{"compound": "MgCdZnTe3", "space_group": "P3m1, #156", "method": "HSE06@PBE", "computed widest gap near the Fermi level [eV]": 1.755, "computed gap between filled and empty levels [eV]": 1.755}
{"compound": "AuIn2Sb2", "space_group": "P-1, #2", "system": "neutral gold antisite on the indium site, 30-atom supercell, referenced to the pure elements", "method": "PET-MAD-S 1.6 (machine-learned potential)", "formation energy [eV]": 0.2}
{"compound": "ordered Al0.25Ga0.75P", "space_group": "P-43m, #215", "system": "substitutional silicon on the aluminum site, 1-in-4 replacement", "method": "DFT (PBEsol)", "lattice constant a [Å]": 5.427, "mean distance from the doped site to its 4 nearest neighbours [Å]": 2.275, "change in volume per atom [%]": -1.006}
{"compound": "CoNiSi4", "space_group": "Pmmn, #59", "method": "DFT (r2SCAN)", "formation energy [eV/atom]": -0.4}
{"compound": "GaP", "system": "neutral gallium antisite on the phosphorus site, 32 atoms per supercell", "method": "DFT (PBEsol)", "remark": "doubtful: the moment doesn't fit the electron count, so bands are partly filled on this k-mesh", "net spin moment of the cell [μB]": 0.887, "largest spin moment on one atom [μB]": 0.141}
{"compound": "Sn2PtS3Se3", "space_group": "Cm, #8", "system": "2D sheet, 2 monolayers", "method": "rVV10", "computed smallest direct gap [eV]": 0.992}
{"compound": "MoOS", "space_group": "Cmmm, #65", "method": "DFT (PBE)", "computed band gap [eV]": 0.0}
{"compound": "TiAsCl", "space_group": "P3m1, #156", "system": "neutral lithium at an interstitial site, 27-atom supercell at +1% equibiaxial strain parallel to (0001), pure elements as reservoirs", "method": "vdW-DF", "remark": "doubtful: it includes the strain energy of another functional's geometry", "formation energy [eV]": -0.9}
{"compound": "Rb4PdPtC4", "space_group": "C2/m, #12", "system": "(0 1 0) facet, d_slab = 5.3 Å", "method": "DFT (PBEsol)", "computed band gap [eV]": 0.8}
{"compound": "CoCl2", "space_group": "C2/m, #12", "system": "neutral missing cobalt atom, 36 atoms per supercell", "method": "DFT (r2SCAN)", "net spin moment of the cell [μB]": 5, "largest spin moment on one atom [μB]": 2.695}
{"compound": "PdAu2Ag", "space_group": "P2/m", "system": "Mg substituting for Au (next to 2 Ag, 6 Au and 4 Pd), 25% Mg", "method": "DFT (PBE)", "density of states within about 0.4 eV of the Fermi level [states/eV per atom]": 0.270}
{"compound": "ordered PbSe0.5Te0.5", "space_group": "R-3m, #166", "system": "(11-20) facet, d_slab = 4.4 Å", "method": "revTPSS", "ionization potential [eV]": 4.8}
{"compound": "rock-salt HfC", "space_group": "Fm-3m", "method": "PET-MAD-S 1.6 (machine-learned potential)", "shear modulus (Hill average) [GPa]": 176.5, "Young's modulus (Hill average) [GPa]": 417.7, "elastic constant C11 [GPa]": 494.1, "elastic constant C12 [GPa]": 82.85, "elastic constant C44 [GPa]": 159.3, "Poisson's ratio (Hill average)": 0.183, "experiment": "shear modulus 179 GPa (rock salt), Young's modulus 410 GPa (ceramic), C11 500 GPa, C12 114 GPa (B1 NaCl, 298 K), C44 180 GPa, Poisson's ratio 0.166 (polycrystal, 95% dense, 298 K)"}
{"compound": "ordered In0.2Ga0.8As0.8Sb0.2", "space_group": "R3m, #160", "system": "(11-20) facet, d_slab = 6.2 Å", "method": "DFT (r2SCAN)", "ionization potential [eV]": 5.1}
{"compound": "Ga3AlAs2Sb2", "space_group": "P3m1", "system": "Te substituting for Sb (site 2 of 2), 1 in 8", "method": "DFT-LDA", "lattice constant a [Å]": 4.133, "lattice constant c [Å]": 13.59, "mean distance from the doped site to its 4 nearest neighbours [Å]": 2.689, "change in volume per atom [%]": 0.526}
{"compound": "WMoIrCoCu4", "space_group": "Amm2, #38", "method": "PET-OMat-S (machine-learned potential)", "highest zone-centre vibration of the computed cell [cm⁻¹]": 237.6, "energy of mixing from WMoIrCo5 and WMoIrCu5 in the Amm2 structure [meV/atom]": 31.24}
{"compound": "Pt10AuAlAs2", "space_group": "Pmmm, #47", "method": "PET-MAD-S 1.6 (machine-learned potential)", "shear modulus (Hill average) [GPa]": 56.20, "Young's modulus (Hill average) [GPa]": 153.4, "highest zone-centre vibration of the computed cell [cm⁻¹]": 229.5}
{"compound": "ordered NaCl0.6Br0.4", "space_group": "C2/m, #12", "system": "(1 0 0) facet, d_slab = 13.6 Å", "method": "BLYP", "remark": "doubtful: it includes the strain energy of another functional's geometry", "surface energy [J/m2]": 0.2}
{"compound": "CuAl2-type CrSb2", "space_group": "I4/mcm, #140", "system": "neutral antimony antisite on the chromium site, 24 atoms per supercell", "method": "DFT (r2SCAN)", "density of states within about 0.4 eV of the Fermi level [states/eV per atom]": 0.536, "spin polarisation near the Fermi level [%]": 20.23, "net spin moment of the cell [μB]": 16.35, "largest spin moment on one atom [μB]": 3.119}
{"compound": "CoPt2NiSi2", "space_group": "R3m, #160", "method": "MACE-MPA-0 (machine-learned potential)", "shear modulus (Hill average) [GPa]": 53.46, "Young's modulus (Hill average) [GPa]": 145.9, "elastic constant C11 [GPa]": 289.6, "elastic constant C12 [GPa]": 159.9, "elastic constant C13 [GPa]": 154.1, "elastic constant C33 [GPa]": 178.1}
{"compound": "NaSc3HgSbAs3", "space_group": "R3m, #160", "method": "PET-OMat-S (machine-learned potential)", "volume [Å³/atom]": 29}
{"compound": "CoCu", "space_group": "P2/m, #10", "system": "(0 0 1) facet, d_slab = 18.2 Å", "method": "DFT (PBEsol)", "surface energy [J/m2]": 2.0}
{"compound": "ordered Hf0.5Zr0.5N", "space_group": "Pmmn, #59", "system": "(1 0 0) facet, d_slab = 7.9 Å", "method": "DFT (PBEsol)", "mean distance to the nearest neighbour [Å]": 2.153, "distance between the film's outermost nuclei [Å]": 6.268, "shortest distance between two atoms [Å]": 2.065}
{"compound": "ordered Sb2S1.5Te1.5", "space_group": "P-1, #2", "system": "neutral missing antimony atom (site 2 of 2), 30-atom supercell, referenced to the pure elements", "method": "DFT (PBE)", "remark": "doubtful: it includes the strain energy of another functional's geometry", "formation energy [eV]": 1.1}
{"compound": "Ga3AlN2P2", "space_group": "Cm", "system": "(010) surface, 8.8 Å film", "method": "DFT (r2SCAN)", "ionization potential [eV]": 5.6}
{"compound": "ordered W0.6Mo0.4", "space_group": "Fmmm, #69", "system": "substitutional niobium on the tungsten site (next to 2 Mo and 6 W), Nb doping level: 4.76%", "method": "DFT (r2SCAN)", "lattice constant a [Å]": 3.164, "lattice constant b [Å]": 4.478, "lattice constant c [Å]": 22.37, "mean distance from the doped site to its 8 nearest neighbours [Å]": 2.756, "change in volume per atom [%]": 0.294}
{"compound": "Ga3As2Sb", "space_group": "I-4m2", "system": "Zn substituting for Ga (next to 4 As), 1 in 15", "method": "PW91", "computed gap between filled and empty levels [eV]": 0.000}
{"compound": "BAl2P2As", "space_group": "Imm2, #44", "system": "(1 0 0) facet, d_slab = 3.7 Å", "method": "CHGNet 0.3.0 (machine-learned potential)", "surface energy [J/m2]": 0.4}
{"compound": "ordered Sr0.5Ca0.5TiO3", "space_group": "I-42m, #121", "system": "(1 0 0) facet, d_slab = 10.9 Å", "method": "hybrid DFT (HSE06)", "ionization potential [eV]": 7.2}
{"compound": "Ga3PAsSb", "space_group": "P3m1, #156", "system": "(11-20) facet, d_slab = 4.1 Å", "method": "DFT (PBEsol)", "electron affinity [eV]": 3.8}
{"compound": "MnCo2Ni", "space_group": "Pmm2", "system": "neutral Co vacancy (next to 6 Co, 4 Mn and 2 Ni), 32-atom cell, from the pure elements", "method": "DFT (PBE)", "formation energy [eV]": 1.7}
{"compound": "gamma-CuTi-type ZrAg", "method": "r2SCAN+rVV10", "density of states within about 0.2 eV of the Fermi level [states/eV per atom]": 0.536, "mean Fermi velocity [10⁵ m/s]": 5.110}